{"formula": "ordered GaAl₀.₅In₀.₅O₃", "sg": "R3, no. 146", "case": "Al_In⁰ defect, 40-site supercell", "xc": "HSE06@PBE", "calculated largest Eg near the Fermi energy [eV]": 4.382, "calculated occupied-unoccupied gap [eV]": 4.382}
{"formula": "zinc-blende AlP", "sg": "F-43m", "case": "Ga substituting for Al, 1 in 16", "xc": "GGA-PBEsol", "calculated largest Eg near the Fermi energy [eV]": 1.454, "calculated occupied-unoccupied gap [eV]": 1.454, "measured": "undoped AlP (F-43m): band gap = 2.45 eV (300 K, indirect absorption edge)"}
{"formula": "ordered Ge₀.₄Si₀.₆", "sg": "C2/m, no. 12", "case": "Mg_Si defect (site 2 of 3), sublattice concentration 1/18", "xc": "GGA-PBE", "calculated largest Eg near the Fermi energy [eV]": 0.305, "calculated occupied-unoccupied gap [eV]": 0.000}
{"formula": "ordered Sn₀.₅Ge₂.₅N₄", "sg": "R-3m, no. 166", "xc": "HSE", "calculated largest Eg near the Fermi energy [eV]": 2.310, "calculated occupied-unoccupied gap [eV]": 2.310}
{"formula": "ordered Ga₀.₅Al₀.₅As", "sg": "P3m1, no. 156", "xc": "HSEsol", "calculated largest Eg near the Fermi energy [eV]": 1.624, "calculated occupied-unoccupied gap [eV]": 1.624}
{"formula": "SbSeI", "sg": "Pnma, no. 62", "case": "Te_I defect, sublattice concentration 1/8", "xc": "r2SCANh", "calculated largest Eg near the Fermi energy [eV]": 0.872, "calculated occupied-unoccupied gap [eV]": 0.644, "net spin magnetic moment per cell [μB]": 1, "maximum local spin moment [μB]": 0.427, "measured": "undoped SbSeI (Pnma): optical gap = 1.63 eV (optical absorption)"}
{"formula": "zirconium platinum sulfide ZrPtS₄", "sg": "P3m1, no. 156", "case": "Cl_S defect (site 2 of 4), with 2.78% chlorine", "xc": "PBE+D3(BJ)", "calculated largest Eg near the Fermi energy [eV]": 0.471, "calculated occupied-unoccupied gap [eV]": 0.000}
{"formula": "CdZnSSe", "sg": "Pmm2", "case": "Al substituting for Zn, under +2% of biaxial strain in the (010) plane ({100} on the underlying tetragonal axes), 25% Al", "xc": "GGA-PBE", "calculated largest Eg near the Fermi energy [eV]": 0.837, "calculated occupied-unoccupied gap [eV]": 0.000, "measured": "Cd0.5Zn0.5S0.5Se0.5 (wurtzite, P63mc): band gap = 2.45 eV (film, 300 K, optical transmission)"}
{"formula": "ordered Sc₀.₄In₀.₄Ga₀.₂N", "sg": "Cm, no. 8", "xc": "GGA-PBE", "calculated largest Eg near the Fermi energy [eV]": 1.654, "calculated occupied-unoccupied gap [eV]": 1.654}
{"formula": "potassium nickel oxide K₂NiO₂", "sg": "I4/mmm, no. 139", "case": "P_O defect, -1% biaxial strain in the (001) plane, 1/10 doping", "xc": "PW91", "remark": "doubtful", "calculated largest Eg near the Fermi energy [eV]": 0.296}
{"formula": "4H-ZnS", "sg": "P6₃mc, no. 186", "case": "In_Zn defect (site 1 of 2), with 6.25% indium", "xc": "B3LYP", "calculated largest Eg near the Fermi energy [eV]": 2.186, "calculated occupied-unoccupied gap [eV]": 0.000, "measured": "undoped ZnS (4H, P63mc): band gap = 3.85 eV"}
{"formula": "NaBeAs", "sg": "P63/mmc", "xc": "HSE06@PBE", "calculated largest Eg near the Fermi energy [eV]": 2.022, "calculated occupied-unoccupied gap [eV]": 2.022}
{"formula": "gallium phosphide GaP", "case": "Si_Ga defect, with 25% silicon", "xc": "HSE", "calculated largest Eg near the Fermi energy [eV]": 2.036, "calculated occupied-unoccupied gap [eV]": 0.000, "measured": "GaP (F-43m): band gap = 2.25 eV (p-type)"}
{"formula": "Zn2SeTe", "sg": "R3m", "case": "neutral Te-on-Se antisite, 28-atom cell", "xc": "PBE0@PBE", "calculated largest Eg near the Fermi energy [eV]": 2.423, "calculated occupied-unoccupied gap [eV]": 2.423, "measured": "undoped ZnSe0.5Te0.5 (alloy, F-43m): band gap = 2.12 eV"}
{"formula": "rubidium lead chloride Rb₂PbCl₆", "sg": "Fm-3m, no. 225", "xc": "mBJ", "calculated largest Eg near the Fermi energy [eV]": 4.770, "calculated occupied-unoccupied gap [eV]": 2.129}
{"formula": "baddeleyite-type TaNO", "xc": "HSEsol", "calculated largest Eg near the Fermi energy [eV]": 2.994, "calculated occupied-unoccupied gap [eV]": 2.994, "measured": "band gap = 2.4 eV (powder, diffuse reflectance)"}
{"formula": "ordered Mg₀.₅Zn₀.₅O", "sg": "Amm2, no. 38", "case": "Cl_O defect (next to 2 Mg and 3 Zn), -0.5% biaxial strain in the (10-10) plane, 1/16 doping", "xc": "LAK", "calculated largest Eg near the Fermi energy [eV]": 1.938, "calculated occupied-unoccupied gap [eV]": 0.000, "measured": "Mg0.5Zn0.5O (alloy): band gap = 4.5 eV (film, metastable solid solution)"}
{"formula": "ordered MoSe₁.₅Te₀.₅", "sg": "P3m1, no. 156", "xc": "HSE06@PBE", "calculated largest Eg near the Fermi energy [eV]": 1.045, "calculated occupied-unoccupied gap [eV]": 1.045, "measured": "MoSe1.5Te0.5 (alloy, P63/mmc): optical gap = 1.42 eV (1 layer, photoluminescence peak)"}
{"formula": "CaSeS", "sg": "Cc, no. 9", "xc": "r²SCAN", "calculated largest Eg near the Fermi energy [eV]": 1.091, "calculated occupied-unoccupied gap [eV]": 1.091}
{"formula": "MgInAlO4", "sg": "R3m", "case": "Pb substituting for Al, 1 in 4", "xc": "HSEsol", "remark": "doubtful: the moment doesn't fit the electron count, so bands are partly filled on this k-mesh", "calculated largest Eg near the Fermi energy [eV]": 1.745, "calculated occupied-unoccupied gap [eV]": 0.000, "net spin magnetic moment per cell [μB]": 0.731, "maximum local spin moment [μB]": 0.190}
{"formula": "ordered Ga₀.₅Al₀.₅N", "sg": "P3m1, no. 156", "case": "Al_Ga⁰ defect, -2% biaxial strain in the (0001) plane, 36-atom supercell", "xc": "PBE0@PBE", "calculated largest Eg near the Fermi energy [eV]": 5.094, "calculated occupied-unoccupied gap [eV]": 5.094}
{"formula": "ordered Ba₀.₅Sr₀.₅Zr₀.₅Ti₀.₅O₃", "sg": "F-43m, no. 216", "case": "V_O⁰ defect, 30-site supercell", "xc": "GGA-PBEsol", "remark": "doubtful: the moment doesn't fit the electron count, so bands are partly filled on this k-mesh", "calculated largest Eg near the Fermi energy [eV]": 1.823, "calculated occupied-unoccupied gap [eV]": 0.000}
{"formula": "GeSi2N4", "sg": "Pm", "case": "C substituting for N (site 2 of 8), 6.25% C", "xc": "HSE06@PBE", "calculated largest Eg near the Fermi energy [eV]": 1.859, "calculated occupied-unoccupied gap [eV]": 1.785, "net spin magnetic moment per cell [μB]": 1, "maximum local spin moment [μB]": 0.233}
{"formula": "ordered Ge₀.₆₂₅Si₀.₃₇₅", "sg": "Cm, no. 8", "case": "Si_Ge⁰ defect (site 4 of 10), 32-site supercell", "xc": "r2SCAN0", "calculated largest Eg near the Fermi energy [eV]": 1.557, "calculated occupied-unoccupied gap [eV]": 1.557}